{"formula": "CoCuAuNi2", "sg": "P4mm", "case": "+1.6% biaxial strain in the (001) plane, other dimensions held", "xc": "DFT (LDA)", "calculated band gap [eV]": 0.00}
{"formula": "Cd4Hg3Se3Te4", "sg": "R3m", "xc": "Stillinger-Weber (force field)", "shear modulus (Hill average) [GPa]": 20.31, "Young's modulus (Hill average) [GPa]": 53.20, "elastic constant C11 [GPa]": 75.49, "elastic constant C12 [GPa]": 32.46, "elastic constant C13 [GPa]": 30.76, "elastic constant C33 [GPa]": 80.05}
{"formula": "RbY2TlSe4", "sg": "P-6m2, #187", "xc": "LAK", "mean electron mass [electron masses]": 0.76}
{"formula": "La5As4Bi", "sg": "R-3m, #166", "xc": "DFT-PBEsol", "volume [Å³ per atom]": 29.7}
{"formula": "Ba4Ga3Si", "sg": "Pmm2, #25", "xc": "DFT-PBEsol", "density of states within about 0.2 eV of the Fermi level [states/eV per atom]": 1.063}
{"formula": "Mg5Sn3", "sg": "P4/mmm, #123", "xc": "DFT-PBEsol", "volume [Å³ per atom]": 23.2}
{"formula": "Cr3Sn", "sg": "Pm-3n", "xc": "MACE-MPA-0 (machine-learned potential)", "longitudinal speed of sound in a polycrystal [km/s]": 5.069, "transverse speed of sound in a polycrystal [km/s]": 2.051, "elastic Debye temperature [K]": 288.4}
{"formula": "CdSn2O2Br2", "sg": "C2/m, #12", "xc": "rev-vdW-DF2", "mean electron mass [electron masses]": 0.48}
{"formula": "C6H4F8N2O6", "sg": "P-1, #2", "xc": "vdW-DF", "remark": "doubtful", "hole mass (harmonic mean over directions) [m_e]": 7.135}
{"formula": "Nb6PdGa", "sg": "Pm-3", "xc": "PET-OMat-S (machine-learned potential)", "lowest optical phonon at the zone centre (negative if imaginary) [cm⁻¹]": 86.43}
{"formula": "C6Cl3F3", "sg": "C2/c, #15", "xc": "DFT (LDA)", "remark": "doubtful: it includes the strain energy of another functional's geometry", "energy of formation [eV per atom]": -0.51}
{"formula": "C4H2N2O4", "sg": "P21/c", "case": "at 3 GPa", "xc": "HSE06+D3(BJ)", "calculated band gap [eV]": 3.66}
{"formula": "RbCuScF6", "sg": "P312", "case": "on the lattice of RbCuAlF6", "xc": "rev-vdW-DF2", "remark": "doubtful: the average over energy may be far from the value at the Fermi level itself, and can even change the other way", "density of states within about 0.2 eV of the Fermi level [states/eV per atom]": 0.612}
{"formula": "PuCo2", "sg": "Fd-3m, #227", "xc": "WC", "remark": "doubtful", "density of states within about 0.2 eV of the Fermi level [states/eV per atom]": 2.366, "spin polarisation near the Fermi level [%]": 71.76, "largest spin moment on one atom [μB]": 4.576}
{"formula": "Li6Sr4TaNbN8", "sg": "C2, #5", "xc": "DFT-PBEsol", "onset of strong absorption (10 per μm) [eV]": 3.151, "reflectance at 589 nm [%]": 20.85, "refractive index at 589 nm": 2.680, "extinction coefficient at 589 nm": 0.000, "refractive index at 193 nm": 1.852, "extinction coefficient at 193 nm": 1.728}
{"formula": "La2Au4Zn2AlGa", "sg": "C222, #21", "case": "shear strain of +3.6% between the [100] and [010] directions", "xc": "DFT (r2SCAN)", "energy relative to the unstrained cell [meV/atom]": 2.786, "shear stress [GPa]": 1.163}
{"formula": "CoRh3Cu4Al8", "sg": "Imm2, #44", "case": "(001) in-plane biaxial strain of -0.75%", "xc": "DFT-PBEsol", "density of states within about 0.4 eV of the Fermi level [states/eV per atom]": 0.124, "energy relative to the unstrained cell [meV/atom]": 1.935, "mean in-plane stress, positive in tension [GPa]": -2.886}
{"formula": "C4H4N8O2", "sg": "P21/c", "case": "+2.4% uniaxial strain along [001], other dimensions held", "xc": "HSE06+D3", "remark": "doubtful", "mean electron mass [electron masses]": 4.88}
{"formula": "Cd3SnF2", "sg": "Cmcm", "case": "at 1 GPa", "xc": "DFT-PBEsol", "reflectance at 589 nm [%]": 54.51, "refractive index at 589 nm": 1.955, "extinction coefficient at 589 nm": 2.908, "refractive index at 193 nm": 0.763, "extinction coefficient at 193 nm": 1.328}
{"formula": "C6H7NO3", "sg": "P21/m", "xc": "rVV10", "volume [Å³ per atom]": 9.1, "observed": "volume = 9.54 Å³/atom (200 K, diffraction)"}
{"formula": "ordered TiSe1.5Te0.5", "sg": "R3m, #160", "xc": "rVV10", "density [g/cm³]": 5.290, "mean distance to the nearest neighbour [Å]": 2.637, "lattice constant a [Å]": 3.594, "lattice constant c [Å]": 38.75, "mean distance from the Ti site to its 6 nearest neighbours [Å]": 2.661}
{"formula": "Ga4B3P7", "sg": "R3, #146", "case": "fixed Ga4B3As7 cell", "xc": "SCAN", "calculated smallest direct gap [eV]": 2.367}
{"formula": "SbPS2Se2", "sg": "P1, #1", "xc": "evGW0@r²SCAN", "calculated band gap [eV]": 1.91}
{"formula": "Rb2TeBr2Cl2I2", "sg": "C2/m, #12", "case": "uniaxially strained by -1.5% along [010]", "xc": "GLLB-SC", "hole mass (harmonic mean over directions) [m_e]": 1.426}